Al2O3: α-Al2O3 with 3 H added, in charge state +1, structure f5dcf3 | PBEsol | energy relative to the initial configuration: -2.10 eV
HfPbO<sub>3</sub> [R3c] | DFT-HSE06 | theoretical bandgap energy: 4.08 eV [lab value: HfPbO3 (perovskite, Pbam): band gap = 3.4 eV (optical measurement)]
Al<sub>2</sub>PbS<sub>4</sub> [I422] | DFT-PBEsol | mean atomic volume: 22.4 A^3/atom
IrOs<sub>3</sub>B<sub>4</sub> [Pmm2] | DFT-r2SCAN | mass density: 16.04 g/cc | energy above the convex hull of competing phases: 80 meV/atom | energy of cohesion: 7.22 eV atom⁻¹ | total density of states (TDOS) at E<sub>F</sub>: 0.52 per eV per atom
Os<sub>5</sub>Mn<sub>2</sub>Re [Amm2] | DFT-r2SCAN | mass density: 18.96 g/cc | energy of cohesion: 6.80 eV atom⁻¹ | total density of states (TDOS) at E<sub>F</sub>: 0.86 per eV per atom
TiCoGe [Pnma] | DFT-r2SCAN | magnetization M: 0.28 Bohr magnetons per atom
hexagonal V<sub>5</sub>Si<sub>3</sub> | DFT-r2SCAN | E<sub>f</sub>: -0.56 eV atom⁻¹ [lab value: V5Si3 (I4/mcm): formation enthalpy = -395 kJ/mol]
LaZrN2 [R-3m] | DFT-r2SCAN | mean atomic volume: 14.6 A^3/atom
Cu<sub>2</sub>NpAs<sub>2</sub> [P-3m1] | the Hubbard-I limit (on PBEsol, with multiplets scaled as the lanthanides' are) | valence state of the f-block ion (Hubbard-I limit): 3 | Hubbard-I charge-transfer energy Δ<sub>CT</sub> (filled bands → f shell): 3.6 eV
TiHfZn<sub>2</sub>N<sub>4</sub> [Pmn2<sub>1</sub>] | HSE06+D3 | magnetization M: 0.00 Bohr magnetons per atom
ZnTeO4 [P21/c] | r2SCAN+rVV10 | mean atomic volume: 11.2 A^3/atom
wurtzite MgSe [P6<sub>3</sub>mc] | DFT-r2SCAN | E<sub>f</sub>: -1.47 eV atom⁻¹ [lab value: MgSe (phase not stated): formation enthalpy = -272.9 kJ/mol]
AlN: AlN with 1 C added, and 1 Al and 2 N removed, in charge state +1, structure bebcb9 | DFT-r2SCAN | energy relative to the initial configuration: -1.87 eV
ThTe<sub>2</sub> [Immm] | r2SCAN+rVV10 | magnetization M: 0.00 Bohr magnetons per atom
Ba<sub>2</sub>Se<sub>2</sub>S [I4<sub>1</sub>md] | DFT-HSE06 | theoretical minimum direct band gap: 1.56 eV
Hf2PdZn2 [I4/mmm], (001) surface | PET-MAD, on a structure that it relaxed and DFT didn't | H adsorption energy from a machine-learned potential (structure relaxed with the same potential): -0.09 eV | MLIP adsorption energy of CO (MLIP-relaxed structure): -0.82 eV | adsorption energy difference E<sub>ads</sub>(H) − E<sub>ads</sub>(CO) from MLIP relaxations: 0.74 eV